Relaxed structures from a DFT study of Ge on Se's site in Sb2Se3 (Pnma)

They can include metastable forms and reference structures, such as a clean host or a free molecule. Learned potentials proposed many of the starting structures, and made any amorphous part.

A periodic cell (GeSb48Se71, charge +3, atomic moments summing to 0.7 μB), relaxed in r2SCAN+rVV10:
120
Lattice="0 11.9659 11.609 0 11.9659 -11.609 -12.0115 0 11.609" pbc="T T T"
Sb -0.035 12.981 -10.082
Se -0.603 14.946 -7.255
Se -0.614 11.03 -7.216
Sb -1.801 13.008 -5.392
Sb -1.799 9.01 -5.32
Sb -6.327 10.967 -3.842
Se -2.555 15.024 -3.558
Se -2.54 7.007 -3.522
Se -2.552 10.992 -3.545
Se -8.521 10.985 -2.257
Sb -0.313 3.077 -2.174
Sb -0.343 10.99 -2.019
Sb -0.39 14.998 -1.983
Sb -0.375 6.974 -1.931
Sb -0.364 18.981 -1.894
Se -5.336 9 -1.47
Se -5.314 12.979 -1.484
Se -5.389 16.903 -1.476
Se -1.494 4.954 -0.612
Se -1.526 9.001 -0.598
Se -1.521 12.992 -0.641
Se -1.576 16.987 -0.578
Se -1.489 21.002 -0.624
Sb -7.745 8.989 -0.505
Sb -7.717 12.958 -0.492
Sb -4.203 11.01 0.396
Sb -4.283 18.97 0.403
Sb -4.176 6.965 0.482
Sb -4.232 15.045 0.477
Se -10.385 11.089 0.846
Se -6.56 11.012 1.544
Se -6.558 7.04 1.584
Se -6.609 14.938 1.604
Se -3.453 4.929 2.234
Se -3.33 13.01 2.209
Se -3.511 20.947 2.209
Se -3.41 9.012 2.263
Se -3.57 17.037 2.29
Sb -5.658 13.045 3.471
Se -9.493 8.991 3.635
Se -9.499 16.969 3.607
Sb -5.631 8.891 3.664
Sb -5.638 4.954 3.766
Sb -5.676 20.974 3.815
Sb -5.717 16.993 3.952
Se -0.64 7.026 4.293
Se -0.652 10.978 4.295
Se -0.668 14.982 4.293
Se -0.646 18.954 4.319
Se -8.355 12.888 4.803
Se -4.411 10.983 5.049
Se -4.469 6.927 5.142
Se -4.468 2.952 5.164
Se -4.622 14.955 5.206
Sb -10.23 19.035 5.249
Se -4.476 19.005 5.205
Se -4.467 22.923 5.17
Sb -10.235 6.935 5.257
Sb -10.36 15.182 5.605
Sb -10.377 10.823 5.672
Sb -1.726 12.968 6.143
Sb -1.787 5.02 6.238
Sb -1.723 8.961 6.23
Sb -1.767 16.991 6.252
Se -7.545 0.959 6.396
Se -7.541 4.921 6.37
Se -7.495 8.892 6.425
Se -7.573 16.999 6.448
Se -7.557 20.973 6.43
Ge -7.443 12.744 7.022
Sb -5.76 10.667 7.282
Se -11.389 17.048 7.305
Se -11.414 4.973 7.354
Se -11.422 8.917 7.387
Se -11.469 12.995 7.371
Sb -6.333 2.943 7.695
Sb -6.326 6.874 7.723
Sb -6.389 18.998 7.791
Sb -6.274 15.072 7.874
Se -2.459 10.999 8.049
Se -2.535 14.946 8.04
Se -2.505 6.986 8.061
Se -8.713 11.576 8.771
Se -8.545 2.92 9.278
Se -8.53 6.921 9.306
Se -8.519 15.183 9.376
Se -8.544 19.003 9.392
Sb -0.256 10.902 9.47
Se -5.385 13.008 10.009
Se -5.348 8.944 10.094
Se -5.338 17.051 10.206
Se -1.524 12.948 10.886
Sb -7.825 13.033 10.908
Sb -7.848 4.955 10.97
Sb -7.623 8.876 11.293
Sb -7.713 16.994 11.273
Sb -4.284 10.959 12.029
Sb -4.295 14.936 11.98
Se -10.464 6.951 12.237
Se -10.417 10.991 12.176
Se -10.477 15.002 12.213
Se -10.501 19.018 12.265
Se -10.399 2.906 12.427
Se -6.741 7.006 13.012
Se -6.684 10.962 13.033
Se -6.683 14.922 13.037
Sb -11.657 9.002 13.486
Sb -11.65 12.975 13.5
Sb -11.665 4.966 13.621
Sb -11.706 16.994 13.557
Sb -11.66 21.016 13.669
Se -3.521 12.939 13.819
Se -9.467 9.021 15.095
Se -9.491 12.987 15.134
Se -9.491 16.954 15.107
Sb -5.656 12.948 15.429
Sb -10.262 11.005 16.909
Sb -10.284 14.953 16.924
Se -11.375 9.007 18.946
Se -11.379 12.98 18.873

A periodic cell (GeSb24Se35, charge +4), relaxed in HSE06:
60
Lattice="0 0 -11.609 0 -11.9659 0 -12.0115 0 0" pbc="T T T"
Sb -4.216 -9.021 -11.237
Sb -4.215 -0.943 -11.236
Se -10.434 -8.982 -11.003
Se -10.399 -5.019 -10.958
Sb -4.048 -4.991 -11.016
Se -10.422 -1.046 -11
Se -6.675 -5.002 -10.413
Se -6.617 -8.935 -10.217
Se -6.605 -1.055 -10.207
Sb -11.549 -10.994 -9.663
Sb -11.61 -7.008 -9.662
Sb -11.596 -3.006 -9.664
Se -3.478 -10.968 -9.45
Se -3.534 -6.967 -9.361
Se -3.523 -3.029 -9.362
Se -9.429 -10.972 -8.059
Sb -5.623 -10.963 -7.961
Se -9.487 -6.989 -8.012
Se -9.475 -2.997 -8.018
Sb -5.667 -2.959 -7.671
Sb -5.669 -6.98 -7.648
Se -0.631 -8.999 -7.293
Se -0.623 -4.971 -7.265
Se -0.622 -0.94 -7.279
Se -4.49 -9.024 -6.509
Se -4.501 -0.928 -6.509
Sb -10.259 -8.907 -6.375
Se -4.449 -4.963 -6.423
Sb -10.243 -1.08 -6.377
Sb -10.341 -4.999 -6.121
Sb -1.733 -10.928 -5.445
Sb -1.726 -6.925 -5.376
Sb -1.721 -2.972 -5.377
Se -7.45 -7.025 -5.182
Se -7.449 -3.02 -5.181
Se -11.377 -6.988 -4.343
Se -11.376 -2.975 -4.34
Ge -8.967 -10.971 -4.116
Se -11.457 -10.969 -4.028
Sb -6.317 -5.018 -3.915
Se -2.497 -8.958 -3.607
Sb -6.311 -8.806 -3.57
Se -2.481 -4.965 -3.589
Sb -6.328 -1.222 -3.579
Se -2.493 -0.967 -3.603
Se -8.633 -9.115 -2.371
Se -8.641 -0.878 -2.377
Se -8.502 -5.009 -2.317
Sb -0.419 -8.911 -1.955
Sb -0.381 -4.952 -1.999
Sb -0.416 -0.991 -1.962
Se -5.441 -7.117 -1.739
Se -5.44 -2.884 -1.737
Se -5.363 -10.981 -1.433
Se -1.515 -10.926 -0.599
Se -1.54 -6.883 -0.578
Se -1.538 -3.016 -0.583
Sb -7.745 -6.879 -0.475
Sb -7.739 -3.137 -0.481
Sb -7.671 -10.982 -0.23

A periodic cell (GeSb24Se35, charge +3, net moment 1 μB), relaxed in HSE06:
60
Lattice="0 0 -11.609 0 -11.9659 0 -12.0115 0 0" pbc="T T T"
Sb -4.208 -0.968 -11.257
Sb -4.203 -8.963 -11.243
Sb -4.08 -4.966 -11.098
Se -10.436 -8.997 -11.034
Se -10.412 -5.027 -11.017
Se -10.426 -1.034 -11.029
Se -6.667 -4.995 -10.399
Se -6.615 -8.935 -10.239
Se -6.603 -1.025 -10.223
Sb -11.56 -10.998 -9.687
Sb -11.6 -7.015 -9.689
Sb -11.582 -3.009 -9.688
Se -3.468 -10.953 -9.472
Se -3.563 -6.944 -9.399
Se -3.556 -3.018 -9.404
Se -9.457 -10.972 -8.059
Sb -5.601 -10.946 -7.979
Se -9.507 -6.994 -8.038
Se -9.493 -3.003 -8.04
Sb -5.712 -6.956 -7.657
Sb -5.712 -2.954 -7.67
Se -0.649 -8.989 -7.326
Se -0.626 -4.972 -7.31
Se -0.64 -0.965 -7.327
Se -4.494 -8.986 -6.536
Se -4.448 -4.948 -6.473
Se -4.513 -0.93 -6.525
Sb -10.298 -8.957 -6.337
Sb -10.288 -1.049 -6.342
Sb -10.314 -5.012 -6.22
Sb -1.809 -10.934 -5.442
Sb -1.723 -6.933 -5.429
Sb -1.724 -2.972 -5.428
Se -7.432 -7.015 -5.188
Se -7.437 -2.981 -5.197
Se -11.394 -6.988 -4.366
Se -11.393 -2.977 -4.368
Se -11.417 -10.964 -4.302
Ge -8.751 -10.985 -4.058
Sb -6.309 -4.989 -3.906
Se -2.537 -8.95 -3.64
Sb -6.283 -8.846 -3.593
Se -2.491 -4.966 -3.631
Sb -6.318 -1.118 -3.616
Se -2.536 -0.978 -3.636
Se -8.596 -9.084 -2.381
Se -8.611 -0.9 -2.373
Se -8.483 -4.987 -2.327
Sb -0.381 -4.952 -2.059
Sb -0.424 -0.965 -2.054
Sb -0.43 -8.94 -2.04
Se -5.396 -7.057 -1.712
Se -5.386 -2.914 -1.688
Se -5.373 -10.966 -1.472
Se -1.523 -6.919 -0.655
Se -1.512 -2.977 -0.654
Se -1.525 -10.931 -0.65
Sb -7.705 -6.859 -0.487
Sb -7.685 -3.118 -0.479
Sb -7.662 -10.968 -0.247

A periodic cell (GeSb24Se35, charge +2), relaxed in HSE06:
60
Lattice="0 0 -11.609 0 -11.9659 0 -12.0115 0 0" pbc="T T T"
Sb -4.305 -8.878 -11.212
Sb -4.225 -4.913 -11.232
Sb -4.285 -0.918 -11.237
Se -10.529 -5.064 -10.896
Se -10.444 -1.012 -10.917
Se -10.452 -9.118 -10.81
Se -6.655 -4.859 -10.185
Sb -0.012 -11.06 -10.14
Se -6.643 -8.973 -10.099
Se -6.601 -0.936 -10.112
Sb -11.699 -7.074 -9.552
Sb -11.678 -3.018 -9.62
Se -3.42 -10.912 -9.433
Se -3.579 -6.907 -9.378
Se -3.468 -2.931 -9.427
Sb -5.685 -10.863 -8.162
Se -9.548 -7.06 -7.978
Se -9.547 -3.007 -8.007
Sb -5.617 -2.99 -7.936
Sb -5.668 -6.951 -7.75
Se -0.651 -5.007 -7.288
Se -0.532 -9.059 -7.212
Se -0.571 -0.977 -7.204
Se -8.573 -11.109 -6.816
Se -4.466 -0.967 -6.571
Se -4.639 -8.96 -6.444
Sb -10.262 -5.033 -6.367
Se -4.503 -4.947 -6.443
Sb -10.338 -1.227 -5.973
Sb -10.319 -8.853 -5.94
Sb -1.742 -10.967 -5.454
Sb -1.798 -6.965 -5.372
Sb -1.783 -3.001 -5.349
Se -7.61 -6.981 -5.176
Se -7.541 -3.082 -5.194
Ge -7.549 -11.248 -4.638
Sb -5.855 -1.282 -4.354
Se -11.465 -6.939 -4.262
Se -11.48 -11.005 -4.232
Se -11.482 -3.112 -4.185
Sb -6.382 -5.043 -3.877
Sb -6.366 -8.925 -3.834
Se -2.531 -8.976 -3.585
Se -2.531 -5.02 -3.566
Se -2.47 -1.009 -3.569
Se -8.738 -0.393 -2.791
Se -8.547 -8.818 -2.258
Se -8.499 -4.975 -2.194
Sb -0.39 -8.887 -2.1
Sb -0.279 -1.089 -2.137
Sb -0.448 -5.001 -1.887
Se -5.38 -10.901 -1.557
Se -5.328 -2.963 -1.469
Se -5.383 -6.912 -1.409
Se -1.516 -10.978 -0.746
Sb -7.817 -10.913 -0.72
Se -1.579 -7.007 -0.582
Se -1.523 -2.97 -0.607
Sb -7.783 -6.938 -0.48
Sb -7.608 -3.104 -0.356

A periodic cell (GeSb24Se35, charge +1, net moment 1 μB), relaxed in HSE06:
60
Lattice="0 0 -11.609 0 -11.9659 0 -12.0115 0 0" pbc="T T T"
Sb -4.265 -0.994 -11.272
Sb -4.271 -8.97 -11.236
Sb -4.23 -4.972 -11.221
Se -10.465 -8.952 -10.915
Se -10.455 -4.981 -10.937
Se -10.427 -0.994 -10.948
Se -6.657 -4.912 -10.218
Se -6.598 -1.036 -10.163
Se -6.576 -9 -10.046
Sb -11.583 -10.968 -9.606
Sb -11.642 -6.96 -9.585
Sb -11.595 -2.969 -9.6
Se -3.465 -11.016 -9.404
Se -3.536 -6.935 -9.382
Se -3.462 -3.013 -9.417
Sb -5.676 -10.907 -8.1
Se -9.478 -10.943 -7.962
Se -9.53 -6.944 -7.993
Se -9.499 -2.951 -7.983
Sb -5.598 -3.075 -7.903
Sb -5.622 -7.001 -7.78
Se -0.64 -8.929 -7.275
Se -0.631 -0.937 -7.253
Se -0.633 -4.928 -7.248
Se -4.643 -9.038 -6.455
Se -4.504 -1.04 -6.527
Se -4.477 -5.003 -6.414
Sb -10.316 -8.922 -6.212
Sb -10.293 -4.968 -6.215
Sb -10.281 -0.955 -6.212
Sb -1.739 -6.885 -5.353
Sb -1.741 -10.882 -5.349
Sb -1.701 -2.904 -5.331
Se -7.593 -7.093 -5.155
Se -7.532 -3.204 -5.152
Ge -7.904 -11.492 -4.543
Se -11.4 -10.924 -4.297
Se -11.393 -6.936 -4.315
Se -11.364 -2.935 -4.273
Sb -5.949 -1.329 -4.322
Sb -6.327 -5.165 -3.886
Sb -6.549 -9.102 -3.772
Se -2.52 -8.911 -3.563
Se -2.477 -4.926 -3.554
Se -2.459 -0.919 -3.544
Se -8.614 -0.664 -2.458
Se -8.617 -8.946 -2.162
Se -8.455 -5.07 -2.222
Sb -0.411 -8.9 -1.975
Sb -0.364 -4.912 -1.97
Sb -0.324 -0.916 -1.973
Se -5.289 -3.019 -1.516
Se -5.375 -10.942 -1.434
Se -5.384 -7.061 -1.443
Se -1.501 -10.896 -0.595
Se -1.53 -6.896 -0.61
Se -1.489 -2.914 -0.615
Sb -7.789 -11.004 -0.494
Sb -7.778 -6.995 -0.467
Sb -7.604 -3.117 -0.437

A periodic cell (GeSb24Se35), relaxed in HSE06:
60
Lattice="0 0 -11.609 0 -11.9659 0 -12.0115 0 0" pbc="T T T"
Sb -4.265 -8.932 -11.176
Sb -4.219 -4.973 -11.219
Sb -4.243 -1.002 -11.199
Se -10.476 -5.011 -10.962
Se -10.436 -1.022 -10.969
Se -10.471 -8.989 -10.932
Se -6.627 -4.893 -10.159
Se -6.575 -1.008 -10.095
Se -6.572 -8.98 -10.012
Sb -11.6 -11.006 -9.632
Sb -11.64 -6.993 -9.593
Sb -11.602 -3 -9.61
Se -3.453 -10.984 -9.356
Se -3.437 -2.985 -9.362
Se -3.523 -6.926 -9.33
Se -9.5 -10.975 -7.979
Sb -5.648 -10.936 -8.031
Se -9.529 -6.976 -8.01
Se -9.509 -2.994 -8.014
Sb -5.578 -3.01 -7.853
Sb -5.628 -6.993 -7.751
Se -0.637 -8.958 -7.293
Se -0.634 -4.959 -7.279
Se -0.668 -0.978 -7.285
Se -4.618 -9.007 -6.416
Se -4.484 -4.983 -6.384
Se -4.519 -0.994 -6.448
Sb -10.285 -4.988 -6.252
Sb -10.304 -8.98 -6.211
Sb -10.303 -0.957 -6.213
Sb -1.758 -10.934 -5.418
Sb -1.741 -6.932 -5.376
Sb -1.726 -2.94 -5.362
Se -7.567 -3.152 -5.154
Se -7.598 -7.078 -5.137
Ge -8.02 -11.286 -4.709
Se -11.409 -10.952 -4.365
Se -11.399 -6.97 -4.329
Se -11.397 -2.979 -4.289
Sb -6.143 -1.155 -4.212
Sb -6.351 -5.121 -3.916
Sb -6.442 -9.132 -3.817
Se -2.514 -8.95 -3.599
Se -2.491 -4.965 -3.575
Se -2.475 -0.948 -3.584
Se -8.551 -0.594 -2.536
Se -8.525 -8.914 -2.168
Se -8.439 -5.047 -2.178
Sb -0.42 -8.924 -1.998
Sb -0.37 -4.937 -2.014
Sb -0.352 -0.948 -2.005
Se -5.331 -10.928 -1.422
Se -5.332 -6.983 -1.363
Se -5.259 -3.016 -1.445
Se -1.503 -2.935 -0.651
Se -1.519 -10.925 -0.624
Se -1.534 -6.929 -0.636
Sb -7.757 -10.976 -0.546
Sb -7.743 -6.996 -0.437
Sb -7.572 -3.139 -0.371

A periodic cell (GeSb24Se35, charge -1, net moment 1 μB), relaxed in HSE06:
60
Lattice="0 0 -11.609 0 -11.9659 0 -12.0115 0 0" pbc="T T T"
Sb -4.313 -4.954 -11.205
Sb -4.28 -8.968 -11.13
Sb -4.283 -0.954 -11.121
Se -10.522 -9.027 -10.964
Se -10.509 -5.031 -10.97
Se -10.533 -1.034 -10.962
Se -6.631 -8.971 -10.072
Se -6.634 -0.98 -10.06
Se -6.623 -4.97 -10.049
Sb -11.711 -11.009 -9.606
Sb -11.634 -7.023 -9.591
Sb -11.652 -3.037 -9.602
Se -3.463 -6.972 -9.36
Se -3.492 -10.954 -9.345
Se -3.468 -2.96 -9.348
Se -9.554 -10.997 -8.065
Se -9.519 -3.023 -8.053
Se -9.503 -7.005 -8.045
Sb -5.574 -6.928 -7.81
Sb -5.591 -2.967 -7.811
Sb -5.685 -10.919 -7.743
Se -0.61 -8.982 -7.288
Se -0.613 -5 -7.291
Se -0.617 -1.009 -7.3
Se -4.48 -8.942 -6.422
Se -4.471 -4.947 -6.404
Se -4.521 -0.939 -6.398
Sb -10.263 -5.022 -6.261
Sb -10.25 -1.003 -6.255
Sb -10.231 -9.057 -6.24
Sb -1.707 -10.956 -5.407
Sb -1.704 -6.983 -5.384
Sb -1.716 -2.978 -5.372
Ge -7.674 -10.984 -5.325
Se -7.565 -6.989 -5.159
Se -7.588 -3.056 -5.174
Se -11.333 -10.986 -4.382
Se -11.358 -6.999 -4.346
Se -11.363 -2.995 -4.35
Sb -6.4 -9.033 -3.903
Sb -6.442 -0.998 -3.922
Sb -6.427 -5.011 -3.83
Se -2.458 -8.981 -3.61
Se -2.476 -4.982 -3.598
Se -2.462 -0.982 -3.608
Se -8.491 -8.987 -2.216
Se -8.522 -4.987 -2.186
Se -8.52 -0.989 -2.215
Sb -0.359 -8.946 -1.992
Sb -0.358 -4.962 -2.017
Sb -0.363 -0.976 -1.992
Se -5.362 -10.964 -1.433
Se -5.358 -6.94 -1.396
Se -5.365 -3.001 -1.399
Se -1.547 -10.939 -0.673
Se -1.53 -6.954 -0.677
Se -1.535 -2.962 -0.675
Sb -7.732 -10.978 -0.45
Sb -7.724 -7.003 -0.412
Sb -7.735 -2.992 -0.42

A periodic cell (GeSb24Se35, charge -2), relaxed in HSE06 with forces of up to 0.14 eV/Å left:
60
Lattice="0 0 -11.609 0 -11.9659 0 -12.0115 0 0" pbc="T T T"
Sb -4.339 -4.96 -11.288
Sb -4.223 -9.053 -11.051
Se -10.533 -9.023 -10.965
Se -10.513 -5.026 -10.98
Se -10.545 -1.023 -10.962
Sb -4.22 -0.885 -11.05
Se -6.626 -8.977 -10.091
Se -6.627 -1 -10.099
Se -6.594 -4.97 -10.046
Sb -11.779 -11.003 -9.644
Sb -11.633 -7.012 -9.595
Sb -11.649 -3.041 -9.607
Se -3.4 -10.962 -9.376
Se -3.433 -6.987 -9.374
Se -3.441 -2.957 -9.367
Se -9.595 -10.999 -8.077
Se -9.498 -7.004 -8.065
Se -9.514 -3.019 -8.072
Sb -5.536 -6.949 -7.824
Sb -5.551 -2.963 -7.826
Sb -5.947 -10.925 -7.362
Se -0.611 -8.984 -7.296
Se -0.607 -4.994 -7.31
Se -0.623 -0.995 -7.315
Se -4.48 -8.934 -6.374
Se -4.46 -4.949 -6.419
Se -4.488 -0.945 -6.394
Sb -10.252 -5.036 -6.282
Sb -10.24 -0.991 -6.255
Sb -10.202 -9.103 -6.223
Sb -1.703 -10.94 -5.469
Sb -1.701 -6.988 -5.398
Sb -1.717 -2.961 -5.371
Ge -7.735 -10.972 -5.289
Se -7.589 -6.989 -5.174
Se -7.592 -3.041 -5.188
Se -11.322 -10.985 -4.424
Se -11.358 -6.975 -4.358
Se -11.364 -3.006 -4.358
Sb -6.47 -9.022 -3.886
Sb -6.479 -0.985 -3.93
Sb -6.481 -5.009 -3.773
Se -2.428 -8.976 -3.624
Se -2.469 -4.974 -3.608
Se -2.439 -0.968 -3.62
Se -8.515 -8.981 -2.169
Se -8.564 -4.991 -2.174
Se -8.524 -0.999 -2.196
Sb -0.319 -8.921 -2.017
Sb -0.349 -4.953 -2.031
Sb -0.33 -0.984 -2.014
Se -5.356 -10.967 -1.439
Se -5.378 -6.934 -1.432
Se -5.382 -3.026 -1.45
Se -1.501 -10.926 -0.722
Se -1.524 -6.952 -0.705
Se -1.529 -2.946 -0.7
Sb -7.702 -11.005 -0.419
Sb -7.702 -7.051 -0.365
Sb -7.719 -2.982 -0.405

A periodic cell (GeSb24Se35, charge +4), relaxed in DD-RSH-CAM:
60
Lattice="0 0 -11.609 0 -11.9659 0 -12.0115 0 0" pbc="T T T"
Sb -4.209 -9.013 -11.239
Sb -4.209 -0.951 -11.235
Se -10.436 -8.983 -11.01
Se -10.402 -5.021 -10.967
Sb -4.041 -4.992 -11.015
Se -10.423 -1.049 -11.006
Se -6.674 -5.002 -10.403
Se -6.619 -8.933 -10.211
Se -6.608 -1.057 -10.198
Sb -11.56 -10.995 -9.663
Sb -11.625 -7.007 -9.665
Sb -11.61 -3.009 -9.668
Se -3.471 -10.968 -9.446
Se -3.524 -6.972 -9.352
Se -3.512 -3.028 -9.353
Se -9.421 -10.972 -8.064
Sb -5.629 -10.964 -7.97
Se -9.485 -6.986 -8.018
Se -9.471 -3 -8.024
Sb -5.676 -2.954 -7.667
Sb -5.679 -6.983 -7.645
Se -0.638 -8.997 -7.297
Se -0.626 -4.97 -7.27
Se -0.63 -0.939 -7.284
Se -4.495 -9.029 -6.499
Se -4.506 -0.922 -6.497
Sb -10.257 -8.911 -6.373
Se -4.452 -4.961 -6.418
Sb -10.241 -1.078 -6.376
Sb -10.332 -4.999 -6.129
Sb -1.763 -10.929 -5.453
Sb -1.731 -6.925 -5.376
Sb -1.727 -2.973 -5.378
Se -7.453 -7.033 -5.188
Se -7.45 -3.014 -5.187
Se -11.374 -6.992 -4.339
Se -11.373 -2.972 -4.335
Ge -8.964 -10.972 -4.113
Se -11.461 -10.969 -4.036
Sb -6.312 -5.019 -3.914
Se -2.503 -8.96 -3.603
Sb -6.299 -8.819 -3.575
Se -2.487 -4.964 -3.582
Sb -6.318 -1.21 -3.582
Se -2.499 -0.964 -3.599
Se -8.63 -9.111 -2.368
Se -8.641 -0.884 -2.373
Se -8.511 -5.009 -2.316
Sb -0.406 -8.91 -1.955
Sb -0.366 -4.95 -2.004
Sb -0.404 -0.989 -1.961
Se -5.426 -7.109 -1.742
Se -5.425 -2.892 -1.74
Se -5.363 -10.981 -1.44
Se -1.514 -10.923 -0.593
Se -1.538 -6.88 -0.574
Se -1.535 -3.015 -0.579
Sb -7.745 -6.883 -0.475
Sb -7.737 -3.132 -0.48
Sb -7.681 -10.982 -0.234

A periodic cell (GeSb24Se35, charge +3, net moment 1 μB), relaxed in DD-RSH-CAM:
60
Lattice="0 0 -11.609 0 -11.9659 0 -12.0115 0 0" pbc="T T T"
Sb -4.202 -0.974 -11.257
Sb -4.198 -8.957 -11.245
Sb -4.074 -4.967 -11.1
Se -10.438 -8.998 -11.041
Se -10.415 -5.03 -11.024
Se -10.426 -1.037 -11.035
Se -6.667 -4.995 -10.388
Se -6.618 -8.933 -10.232
Se -6.606 -1.027 -10.214
Sb -11.571 -11 -9.69
Sb -11.615 -7.015 -9.691
Sb -11.596 -3.011 -9.69
Se -3.461 -10.953 -9.468
Se -3.555 -6.946 -9.392
Se -3.546 -3.017 -9.396
Se -9.449 -10.973 -8.065
Sb -5.607 -10.946 -7.986
Se -9.503 -6.992 -8.045
Se -9.487 -3.003 -8.048
Sb -5.722 -6.958 -7.653
Sb -5.72 -2.95 -7.666
Se -0.655 -8.988 -7.331
Se -0.63 -4.972 -7.314
Se -0.647 -0.962 -7.332
Se -4.497 -8.991 -6.525
Se -4.45 -4.946 -6.466
Se -4.516 -0.923 -6.514
Sb -10.294 -8.958 -6.339
Sb -10.285 -1.048 -6.344
Sb -10.307 -5.011 -6.224
Sb -1.826 -10.934 -5.449
Sb -1.729 -6.933 -5.427
Sb -1.73 -2.973 -5.428
Se -7.437 -7.022 -5.194
Se -7.44 -2.977 -5.202
Se -11.39 -6.99 -4.362
Se -11.39 -2.975 -4.363
Se -11.416 -10.964 -4.3
Ge -8.757 -10.982 -4.06
Sb -6.305 -4.991 -3.905
Se -2.54 -8.952 -3.635
Sb -6.273 -8.863 -3.604
Se -2.495 -4.965 -3.624
Sb -6.307 -1.107 -3.622
Se -2.538 -0.976 -3.631
Se -8.595 -9.08 -2.38
Se -8.61 -0.903 -2.372
Se -8.492 -4.988 -2.327
Sb -0.367 -4.951 -2.061
Sb -0.411 -0.964 -2.051
Sb -0.417 -8.938 -2.037
Se -5.387 -7.052 -1.717
Se -5.376 -2.92 -1.693
Se -5.372 -10.967 -1.48
Se -1.524 -10.929 -0.642
Se -1.523 -6.916 -0.649
Se -1.51 -2.977 -0.649
Sb -7.707 -6.862 -0.487
Sb -7.685 -3.115 -0.477
Sb -7.672 -10.968 -0.252

A periodic cell (GeSb24Se35, charge +2), relaxed in DD-RSH-CAM:
60
Lattice="0 0 -11.609 0 -11.9659 0 -12.0115 0 0" pbc="T T T"
Sb -4.299 -8.875 -11.215
Sb -4.221 -4.914 -11.233
Sb -4.277 -0.921 -11.24
Se -10.529 -5.067 -10.906
Se -10.442 -1.013 -10.926
Se -10.452 -9.117 -10.816
Se -6.661 -4.86 -10.175
Sb -0.012 -11.061 -10.13
Se -6.646 -8.969 -10.095
Se -6.603 -0.933 -10.107
Sb -11.712 -7.075 -9.554
Sb -11.688 -3.018 -9.626
Se -3.416 -10.908 -9.432
Se -3.574 -6.908 -9.371
Se -3.464 -2.932 -9.422
Sb -5.69 -10.87 -8.16
Se -9.543 -7.064 -7.987
Se -9.54 -3.007 -8.016
Sb -5.627 -2.988 -7.936
Sb -5.676 -6.953 -7.745
Se -0.655 -5.006 -7.294
Se -0.541 -9.058 -7.218
Se -0.58 -0.978 -7.212
Se -8.563 -11.11 -6.823
Se -4.459 -0.963 -6.571
Se -4.638 -8.965 -6.435
Sb -10.257 -5.035 -6.368
Se -4.502 -4.946 -6.435
Sb -10.337 -1.231 -5.982
Sb -10.314 -8.852 -5.949
Sb -1.753 -10.968 -5.449
Sb -1.803 -6.966 -5.375
Sb -1.788 -3.001 -5.351
Se -7.611 -6.983 -5.184
Se -7.541 -3.079 -5.198
Ge -7.548 -11.251 -4.628
Se -11.458 -6.938 -4.26
Sb -5.843 -1.289 -4.341
Se -11.477 -11.006 -4.231
Se -11.474 -3.113 -4.184
Sb -6.376 -5.043 -3.881
Sb -6.354 -8.921 -3.83
Se -2.536 -8.976 -3.58
Se -2.535 -5.019 -3.56
Se -2.475 -1.01 -3.564
Se -8.743 -0.41 -2.78
Se -8.555 -8.814 -2.262
Se -8.508 -4.968 -2.199
Sb -0.381 -8.892 -2.102
Sb -0.266 -1.082 -2.139
Sb -0.438 -5 -1.883
Se -5.38 -10.901 -1.559
Se -5.325 -2.965 -1.475
Se -5.38 -6.905 -1.415
Se -1.524 -10.98 -0.749
Sb -7.823 -10.91 -0.709
Se -1.579 -7.009 -0.576
Se -1.523 -2.966 -0.599
Sb -7.787 -6.934 -0.477
Sb -7.616 -3.096 -0.363

A periodic cell (GeSb24Se35, charge +1, net moment 1 μB), relaxed in DD-RSH-CAM:
60
Lattice="0 0 -11.609 0 -11.9659 0 -12.0115 0 0" pbc="T T T"
Sb -4.257 -0.997 -11.273
Sb -4.265 -8.967 -11.237
Sb -4.228 -4.975 -11.223
Se -10.425 -0.996 -10.955
Se -10.464 -8.951 -10.922
Se -10.454 -4.983 -10.944
Se -6.662 -4.913 -10.21
Se -6.601 -1.036 -10.156
Se -6.581 -8.997 -10.04
Sb -11.593 -10.969 -9.609
Sb -11.656 -6.96 -9.587
Sb -11.607 -2.97 -9.603
Se -3.461 -11.013 -9.402
Se -3.528 -6.938 -9.374
Se -3.455 -3.014 -9.413
Sb -5.679 -10.916 -8.102
Se -9.471 -10.943 -7.966
Se -9.526 -6.944 -8
Se -9.493 -2.95 -7.989
Sb -5.604 -3.075 -7.905
Sb -5.629 -7.005 -7.774
Se -0.645 -8.928 -7.28
Se -0.636 -4.926 -7.252
Se -0.64 -0.935 -7.261
Se -4.493 -1.038 -6.526
Se -4.644 -9.046 -6.445
Se -4.474 -5.005 -6.406
Sb -10.309 -8.921 -6.213
Sb -10.286 -4.967 -6.216
Sb -10.278 -0.953 -6.214
Sb -1.75 -10.882 -5.35
Sb -1.745 -6.886 -5.352
Sb -1.707 -2.904 -5.33
Se -7.592 -7.095 -5.164
Se -7.529 -3.203 -5.159
Ge -7.916 -11.498 -4.548
Se -11.398 -10.923 -4.295
Se -11.388 -6.936 -4.31
Se -11.359 -2.934 -4.268
Sb -5.94 -1.33 -4.313
Sb -6.318 -5.165 -3.893
Sb -6.539 -9.107 -3.777
Se -2.525 -8.91 -3.556
Se -2.481 -4.925 -3.546
Se -2.463 -0.918 -3.537
Se -8.625 -0.672 -2.454
Se -8.621 -8.944 -2.169
Se -8.464 -5.065 -2.229
Sb -0.4 -8.898 -1.973
Sb -0.351 -4.911 -1.967
Sb -0.31 -0.915 -1.971
Se -5.38 -7.057 -1.451
Se -5.287 -3.021 -1.52
Se -5.374 -10.943 -1.439
Se -1.501 -10.894 -0.587
Se -1.531 -6.894 -0.604
Se -1.488 -2.912 -0.607
Sb -7.795 -11 -0.489
Sb -7.782 -6.992 -0.466
Sb -7.613 -3.111 -0.443
